DFT results

As measured, unstrained Cu3AsS4 (Pmn21) has a volume of 18.37 Å³/atom (diffraction). Cu$_3$AsS$_4$ in #215 (uniaxial strain ε = -1% along [110]) was studied in GGA-PBEsol, where its average volume per atom equals 17.8 Å³ per atom. AgBiSeF2 in Cmcm was studied in HSE, where its average volume per atom equals 22.2 Å³ per atom. lead mercury telluride (Pb$_3$HgTe$_4$) in #123 was studied in GGA-PBEsol, where its average volume per atom equals 31.9 Å³ per atom. Within MACE-MPA-0 (machine-learned potential), Be$_2$PN$_3$ in #36 (uniaxial strain ε = +1.5% along [001]) is found to have an average volume per atom of 8.0 Å³ per atom.